PBEsol run on Br₂HgNa (R3̄m, rhombohedral) (remark: doubtful: it relaxed to a cell whose proportions differ from the given one's by over 8%) finished: wavenumber of the lowest-lying optical phonon at the Brillouin zone centre (negative if imaginary) = 68.30 cm⁻¹
PET-MAD-S 1.6 (machine-learned potential) run on C₅Si₄Sn (R3m, rhombohedral), ε_biax = -0.75% in the (101̄0) plane finished: average volume per atom = 11.3 Å³/atom
MACE-MPA-0 (machine-learned potential) run on AlCo₃SiY (P6₃/mmc, hexagonal) finished: heat of formation = -0.55 eV per atom
PBEsol run on FeIrNi (Imm2, orthorhombic) (remark: not the ground state; doubtful) finished: near-Fermi-level density of states (DOS, window half-width ≈ 0.2 eV) = 1.236 states/eV per atom, ⟨v_F⟩ = 2.816 10⁵ m/s
r2SCAN run on CdSe₂Sn, nanosheet, using the SnHgSe₂ cell parameters finished: electron band mass = 0.32 mₑ
HSE06 run on AlGaNSb (P3m1, trigonal) finished: calculated E_g = 0.00 eV
PBEsol run on HfN₄TiZr₂ (Pmm2, orthorhombic) finished: near-Fermi-level density of states (DOS, window half-width ≈ 0.2 eV) = 0.353 states/eV per atom
r2SCAN run on As₂Co₂Sr (I4/mmm, tetragonal), under +2.25% shear between [001] and [110] finished: near-Fermi-level density of states (DOS, window half-width ≈ 0.2 eV) = 0.556 states/eV per atom, degree of spin polarisation around E_F = 21.55 %, largest local magnetic moment (spin contribution) = 0.628 μB
LDA run on vanadium disulfide (VS₂), nanosheet (remark: doubtful) finished: total magnetic moment per atom = 0.00 μB per atom
PBE+D3(BJ) run on antimony(III) telluride (Sb₂Te₃) (Pnma, orthorhombic) finished: electron band mass = 0.20 mₑ
PET-OMat-S (machine-learned potential) run on AsCuF₄ (Cmmm, orthorhombic), at 12 GPa finished: average volume per atom = 12.1 Å³/atom
rev-vdW-DF2 run on Mo₃Se₄Te₄Ti (Pm, monoclinic), ε_biax = +1.2% in the (001) plane finished: near-Fermi-level density of states (DOS, window half-width ≈ 0.4 eV) = 0.510 states/eV per atom, elastic strain energy = 2.755 meV per atom, mean biaxial stress (tension positive) = 1.657 GPa
PBE run on La2MgIn9 (P-3m1), -3% biaxial strain in the (0001) plane finished: near-Fermi-level density of states (DOS, window half-width ≈ 0.4 eV) = 0.461 states/eV per atom, elastic strain energy = 18.05 meV per atom, mean biaxial stress (tension positive) = -3.849 GPa
PET-OMAD-S+D3(BJ) (machine-learned potential) run on BaO₆SrTiZr (Pmm2, orthorhombic), -0.8% [001] uniaxial strain finished: average volume per atom = 12.9 Å³/atom
PBE run on CaF2-type nickel disilicide, biaxially strained by +2% in the (111) plane, cell otherwise fixed (remark: without LO-TO splitting) finished: highest-frequency Γ mode without LO–TO splitting = 298 cm⁻¹
PBEsol run on CrLiNbO₄ (P4₃22, tetragonal) finished: near-Fermi-level density of states (DOS, window half-width ≈ 0.4 eV) = 0.301 states/eV per atom, degree of spin polarisation around E_F = 28.11 %, largest local magnetic moment (spin contribution) = 2.554 μB
LDA run on CaNa₂O₄Sn (C2/m, monoclinic), ε_biax = -0.8% in the (010) plane finished: average volume per atom = 12.1 Å³/atom
HSE06@PBE run on AlInN₂ (P3m1, trigonal), +1.5% [0001] uniaxial strain finished: calculated E_g = 1.95 eV [experiment: Al0.5In0.5N (alloy, wurtzite, P63mc): optical gap = 2.56 eV (film, sputtered on sapphire, degenerate n-type 10^20-10^21 cm-3, Burstein-Moss shifted)]
rev-vdW-DF2 run on GeSi3C3Sn (P3m1), at 1.5 GPa finished: ΔV/V = -1.819 %
PET-OMat-S (machine-learned potential) run on Mn₃NRh (Pm3̄m, cubic) finished: longitudinal wave speed c_L in a polycrystal = 5.198 km s⁻¹, isotropic aggregate V_S = 2.500 km s⁻¹, Debye temperature from elastic constants = 366.4 K
PBEsol run on cubic lanthanum orthoferrite finished: total magnetic moment per atom = 0.65 μB per atom [experiment: LaFeO3 (orthorhombic perovskite, Pnma): saturation moment per atom = 0.0088 μB (single crystal, in a saturating field, weak ferromagnetic moment of canted antiferromagnet)]
LDA run on Bi₃P₄, nanosheet, using the Bi₃Se₄ cell parameters finished: calculated E_g = 0.00 eV
PBE run on tungsten triselenide (WSe₃) (P4̄2₁m, tetragonal) finished: electron band mass = 2.53 mₑ
PBE run on cubic double perovskite Ba₂BiO₆Sb, ε_biax = +2.4% in the (001) plane finished: average volume per atom = 16.8 Å³/atom [experiment: unstrained Ba2BiO6Sb (Fm-3m): volume = 15.79 Å³/atom (diffraction)]
PBE run on wurtzite lithium iodide finished: a = 4.566 Å, unit cell dimension c = 7.400 Å, crystallographic density D_x = 3.327 g/cm^3, mean NN distance = 2.788 Å, shortest I nearest-neighbour distance = 2.788 Å, largest I–ligand distance in the first coordination shell = 2.793 Å [experiment: LiI (P63mc): a = 4.514, c = 7.311 Å (film, X-ray diffraction); LiI (cubic, Fm-3m): density = 4.076 g/cm³]
PBEsol run on Sr3ZrTi2O9 (P-3m1), +1.5% biaxial strain in the (11-20) plane finished: elastic strain energy = 5.401 meV per atom, mean biaxial stress (tension positive) = 4.727 GPa
r2SCAN run on Al₅InN₆ (Cm, monoclinic), ε_biax = +1.2% in the (100) plane finished: average volume per atom = 11.3 Å³/atom
LDA run on S₅Se₃Sn₄ (R3m, rhombohedral) finished: average volume per atom = 23.7 Å³/atom
PBE run on wurtzite magnesium telluride, ε_biax = +2% in the (0001) plane finished: wavenumber of the lowest-lying optical phonon at the Brillouin zone centre (negative if imaginary) = 41.19 cm⁻¹, direction-averaged optical dielectric constant = 5.494
r2SCAN run on F₆FeMgSr (P3̄1c, trigonal) finished: calculated E_CBM − E_VBM over the mesh k-points only (may exceed the true E_g, taken as 0 if below 0.1 eV) = 1.06 eV
HSE06@PBE run on stibiocolumbite (NbO₄Sb), ε_biax = -1% in the (001) plane finished: calculated E_g = 3.99 eV [experiment: unstrained NbO4Sb (Pna21): band gap = 3.12 eV (powder)]
PBEsol+D3(BJ) run on Mg3ZnS4 (C2/m) (remark: doubtful: it includes the strain energy of another functional's geometry) finished: heat of formation = -1.38 eV per atom